1. orthorhombic Fe2PdNiB2 (space group Fmm2), in the Fe2CoNiB2 lattice: revPBE density of states within about 0.2 eV of the Fermi energy 0.698 states/eV per atom, spin polarization ratio near the Fermi energy -20.01 %, max. atomic spin moment ms 1.869 Bohr magnetons
2. trigonal ordered Cd0.5Zn0.5S (space group P3m1): DFT-PBE atomic volume 23.1 Å³/atom
3. monoclinic InGa3Al2N6 (space group Cm), -1% [100] uniaxial strain: MACE-MPA-0 (machine-learned potential) energy relative to the unstrained structure 0.950 meV atom⁻¹, uniaxial normal stress (compression negative) -2.535 GPa
4. rhombohedral Co3NiSi4 (space group R3), +1.2% [0001] uniaxial strain: AM05 density of states within about 0.2 eV of the Fermi energy 0.399 states/eV per atom, energy relative to the unstrained structure 1.494 meV atom⁻¹, uniaxial normal stress (compression negative) 3.788 GPa
5. Co2AgCu (space group R3m), +2% biaxial strain in the (0001) plane: EAM (force field) atomic volume 13.4 Å³/atom
6. ScAl3N4 (space group Pm-3m), +2% uniaxial strain along [110]: PET-MAD-S 1.6 (machine-learned potential) softest optical mode frequency at q = 0 (negative if unstable) 252.6 cm-1
7. β-GaAlO3 (space group C2/m), +1.2% biaxial strain in the (010) plane: HSE06@PBE computed band gap 4.59 eV; vs measured: GaAlO3 (alloy, R-3c): band gap = 6.45 eV (film, XPS energy-loss onset)
8. alpha-Ti3C2Al: DFT-r2SCAN density of states within about 0.4 eV of the Fermi energy 0.294 states/eV per atom
9. tetragonal NiCuAl2 (space group P4/mmm), ε_biax = +4.5% in the (001) plane: PET-OMAD-S (machine-learned potential) energy relative to the unstrained structure 16.33 meV atom⁻¹, avg. in-plane stress (+ = tension) 5.195 GPa
10. orthorhombic SrHfO3 (strontium hafnium oxide) (space group Imma): PBE0@PBE computed smallest direct gap 6.590 eV; vs measured: SrHfO3 (Pnma): band gap = 6.1 eV (film, spectroscopic ellipsometry)
11. monoclinic LiNbO2S (space group Cc), ε_biax = +1.5% in the (001) plane: DFT-PBEsol energy relative to the unstrained structure 2.409 meV atom⁻¹, avg. in-plane stress (+ = tension) 2.121 GPa
12. tetragonal SnTa2CGe2 (space group I-4m2): DFT-r2SCAN atomic volume 21.5 Å³/atom
13. D022 titanium trialuminide: DFT-r2SCAN density of states within about 0.2 eV of the Fermi energy 0.409 states/eV per atom, average vF 4.963 10⁵ m/s
14. rhombohedral SnSi6C7 (space group R3m), -0.75% [0001] uniaxial strain: GFN1-xTB (tight binding) average electron effective mass 0.62 mₑ
15. rhombohedral Hf3Ge3N8 (space group R3): DFT-PBEsol average electron effective mass 0.32 mₑ
16. Pb2ZnSeTe2 (space group P3m1): optB88-vdW harmonic average of the effective mass of holes over crystal directions 0.553 mₑ